compound & space group & case & theory & remark & result & experiment \\
\hline
TiWGe$_{2}$Si$_{2}$ & F222 & (110) surface plane, 6.2 Å film & rev-vdW-DF2 & - & DOS within ~0.2 eV of E$_{F}$ 0.580 states/eV per atom & - \\
nickel monosilicide & - & film with its surfaces parallel to the (001) planes, about 8 Å thick & DFT (PBE) & - & unit-cell parameter a 3.391 Å; length of lattice vector b 5.143 Å; nearest-neighbor distance averaged over all atoms 2.281 Å; distance between the outermost atomic planes 7.012 Å & - \\
indium monotelluride & P6$_{3}$/mmc & two-dimensional structure, 3 layers & PBE+D3(BJ) & - & electron affinity χ 4.2 eV & - \\
AgCu & P3m1 & (11-20) surface, 4.1 Å film & DFT (PBEsol) & doubtful & work function Φ 4.4 eV & - \\
Hf$_{2}$Zr$_{2}$Se$_{3}$S$_{5}$ & - & two-dimensional structure & hybrid DFT (HSE06) & doubtful: it includes the strain energy of another functional's geometry & mixing enthalpy ΔH$_{mix}$ with respect to HfZrSe$_{4}$ and HfZrS$_{4}$ in the same 2D structure 1.855 meV/atom & - \\
Al$_{8}$AsP$_{3}$Bi$_{4}$ & R3m & - & DFT (PBE) & - & V/N 27 Å³/atom & - \\
LaSc$_{2}$RuO$_{6}$ & R3 & scandium-site zirconium (site 2 of 2), 25% Zr & DFT (r2SCAN) & - & total spin magnetic moment of the cell 1 μ_B; maximum local spin moment 0.573 μ_B & - \\
rhombohedral BiFeO3 & R3c & - & DFT (r2SCAN) & not the ground state & maximum local spin moment 3.863 μ_B & ordered moment = 3.9 μB (for Fe, give or take 0.2, including the spin that spreads onto neighbouring oxygen, at 5 K, by inelastic neutron scattering, on a single crystal) \\
AgCuAl$_{2}$ & P$\bar{6}$m2 & - & SevenNet-0 (machine-learned potential) & - & E$_{form}$ -0.1 eV atom⁻¹ & - \\
In$_{2}$AlP$_{3}$ & Imm2 & (010) surface plane, 12.2 Å film & DFT (PBEsol) & - & ionization energy 5.3 eV & - \\
scheelite-type potassium pertechnetate & - & - & DFT (PBEsol) & - & static relative permittivity 6 & - \\
wurtzite gallium antimonide & - & (11$\bar{2}$0) surface plane, 12.8 Å film & DFT (PBE) & - & electron affinity χ 3.9 eV & GaSb (zinc blende, F-43m): electron affinity = 4.06 eV \\
As$_{4}$P$_{3}$I$_{3}$ & - & two-dimensional structure & DFT (PBE) & doubtful & electron affinity χ 5.0 eV & - \\
Hf$_{2}$SnGeO$_{8}$ & Cmmm & neutral hydrogen interstitial defect, 24-atom cell & DFT (PBEsol) & - & computed largest gap near E$_{F}$ 2.153 eV; computed energy gap between occupied and unoccupied states 0.000 eV & - \\
ZrGeO4 & I41/a & (001) surface, 7.9 Å film & DFT (PBEsol) & - & ionization energy 7.6 eV & - \\
ScInGa$_{2}$O$_{6}$ & R3 & indium-site cadmium, 1 in 4 & MACE-MPA-0 (machine-learned potential) & - & ΔE$_{sub}$ 2.0 eV & - \\
ordered Ge$_{0.75}$Si$_{0.25}$ & P3m1 & neutral missing silicon atom (site 1 of 3), 36-atom cell & GFN1-xTB (tight binding) & - & computed energy gap between occupied and unoccupied states 0.000 eV & - \\
CaMnSi & P4/nmm & (100) surface plane, 7.8 Å film & DFT (PBE) & doubtful: it includes the strain energy of another functional's geometry & surface energy σ 1.2 J m-2 & - \\
SnGeSb$_{4}$Se$_{8}$ & C2/m & two-dimensional structure, 1 layer & hybrid DFT (HSE06) & - & electron affinity χ 4.8 eV & - \\
ScGe$_{2}$SbS$_{5}$ & P3m1 & - & hybrid DFT (HSE06) & - & computed smallest direct gap 1.095 eV & - \\
Sn2ZrTiO6 & P4mm & - & LDA+U & doubtful: it relaxed to a cell whose proportions differ from the given one's by over 8% & average electron effective mass 0.30 m_e & - \\
B-tantala & - & (001) surface plane, 5.4 Å film & DFT (r2SCAN) & - & ionization energy 7.8 eV & - \\
Sb$_{2}$SeTe$_{2}$ & R3m & antimony-site silicon (next to 3 Se and 3 Te), 1 in 14 & PBE+D3(BJ) & - & unit-cell parameter a 4.161 Å; c 29.12 Å; average bond length at the dopant site (6 nearest neighbors) 2.762 Å; per-atom volume change ΔV/V$_{0}$ -1.271 % & - \\
WC-type vanadium mononitride & - & (11$\bar{2}$0) surface plane, 6.8 Å film & DFT (PBEsol) & - & DOS within ~0.2 eV of E$_{F}$ 0.669 states/eV per atom & - \\